DFT results

Formula	Space group	Case	Functional	Remark	Result	observed
RuNi4Al5	P4/mmm	Pb substituting for Al (site 3 of 3), 1 in 20	DFT (r2SCAN)	-	D(E) averaged from about 0.4 eV below to about 0.4 eV above EF 0.433 states/eV per atom	-
lanthanum gallium oxide La3GaO	P4/mmm	neutral missing gallium atom (v_Ga), 25-atom cell	DFT (r2SCAN)	-	D(E) averaged from about 0.4 eV below to about 0.4 eV above EF 0.860 states/eV per atom	-
intermetallic Ni3CuAl2	P4/mmm	-	DFT (LDA)	-	D(E) averaged from about 0.4 eV below to about 0.4 eV above EF 0.452 states/eV per atom	-
W3ReSe7Te	Pm	substitutional phosphorus on the selenium site (P_Se) (site 1 of 7), 14.3% P	HSEsol	doubtful: the average over energy may be far from the value at the Fermi level itself, and can even change the other way	D(E) averaged from about 0.4 eV below to about 0.4 eV above EF 0.032 states/eV per atom	-
iridium platinum germanide Ir3PtGe4	Pm	-	BEEF-vdW	-	D(E) averaged from about 0.4 eV below to about 0.4 eV above EF 0.367 states/eV per atom	-
L12 Fe3Ge	-	-	DFT (PBEsol)	-	D(E) averaged from about 0.4 eV below to about 0.4 eV above EF 0.931 states/eV per atom; spin polarisation in the vicinity of the Fermi level -52.16 %; maximum local spin moment 2.140 μB	ordered moment = 2.2 μB (for Fe, magnetization and Mossbauer spectroscopy)
BeCu2GeSe4	Amm2	-	optPBE-vdW	-	D(E) averaged from about 0.4 eV below to about 0.4 eV above EF 0.363 states/eV per atom	-
La2Co2PbGe3Si2	C2	-	DFT (r2SCAN)	-	D(E) averaged from about 0.4 eV below to about 0.4 eV above EF 0.373 states/eV per atom; arithmetic mean of the Voigt and Reuss shear moduli 54.43 GPa; Young's modulus E in the Hill approximation 137.5 GPa; mixing enthalpy with respect to I4mm LaCoGe2Si and I4mm LaCoPb2Si 31.66 meV atom⁻¹; polycrystalline Poisson's ratio ν (Hill average) 0.263; aggregate compressional wave velocity VP 4.728 km s⁻¹	-
Ag3In	C2/m	-	hybrid DFT (HSE06)	-	D(E) averaged from about 0.4 eV below to about 0.4 eV above EF 0.263 states/eV per atom	-
hafnium niobium carbide Hf2Nb16C15	P1	far pair	r2SCAN+rVV10+SOC	-	D(E) averaged from about 0.4 eV below to about 0.4 eV above EF 0.302 states/eV per atom	-
zirconium molybdenum nitride Zr2MoN3	C2/m	neutral missing molybdenum atom (v_Mo), 36-atom cell	DFT (r2SCAN)	-	D(E) averaged from about 0.4 eV below to about 0.4 eV above EF 0.305 states/eV per atom	-
intermetallic Ni6CuAl5	C2/m	substitutional iron on the nickel site (Fe_Ni) (next to 7 Al, 1 Cu and 6 Ni), 1 in 12	DFT (r2SCAN)	-	D(E) averaged from about 0.4 eV below to about 0.4 eV above EF 0.520 states/eV per atom	-
intermetallic Ta2Pd4Hg3	C2/m	-	DFT (PBEsol)	-	D(E) averaged from about 0.4 eV below to about 0.4 eV above EF 0.633 states/eV per atom	-
HfTi2N3	C2/m	-	DFT (r2SCAN)	-	D(E) averaged from about 0.4 eV below to about 0.4 eV above EF 0.385 states/eV per atom	-
intermetallic Ti4Mo3	C2/m	-	DFT (PBEsol)	-	D(E) averaged from about 0.4 eV below to about 0.4 eV above EF 1.492 states/eV per atom	-
hafnium zirconium niobium sulfide Hf2ZrNbS8	Pm	-	DFT (LDA)	-	D(E) averaged from about 0.4 eV below to about 0.4 eV above EF 0.318 states/eV per atom	-
CuAl2-type AgIn2	-	substitutional sodium on the indium site (Na_In), 1 in 16	DFT (PBEsol)	-	D(E) averaged from about 0.4 eV below to about 0.4 eV above EF 0.383 states/eV per atom	-
tetraberyllium boride	P4/nmm	-	LAK	-	D(E) averaged from about 0.4 eV below to about 0.4 eV above EF 0.076 states/eV per atom	-
ruthenium boride Ru2B3	P6_3/mmc	substitutional sulfur on the boron site (S_B) (6-fold site), 1 in 24	r2SCAN+SOC	-	D(E) averaged from about 0.4 eV below to about 0.4 eV above EF 0.275 states/eV per atom	-
ScMnRuSi2	I-4m2	-	optB88-vdW	-	D(E) averaged from about 0.4 eV below to about 0.4 eV above EF 0.548 states/eV per atom; spin polarisation in the vicinity of the Fermi level -5.82 %; maximum local spin moment 2.522 μB	-
strontium copper arsenide SrCuAs	P6_3/mmc	substitutional palladium on the copper site (Pd_Cu), 1 in 8	DFT (PBEsol)	-	D(E) averaged from about 0.4 eV below to about 0.4 eV above EF 0.145 states/eV per atom	-
Mg3HfZr12	P4/mmm	Ca substituting for Mg (site 1 of 2), 1 in 6	DFT (PBEsol)	-	D(E) averaged from about 0.4 eV below to about 0.4 eV above EF 1.153 states/eV per atom	-
Ti2IrRhCo2Al2	P-4m2	neutral Rh vacancy, 32-atom cell	DFT (r2SCAN)	-	D(E) averaged from about 0.4 eV below to about 0.4 eV above EF 0.319 states/eV per atom; spin polarisation in the vicinity of the Fermi level 70.91 %; net spin magnetisation per cell 5 μB; maximum local spin moment 1.248 μB	-
ordered Zr3Al0.5Ga0.5Se	Amm2	-	BLYP	-	D(E) averaged from about 0.4 eV below to about 0.4 eV above EF 0.653 states/eV per atom	-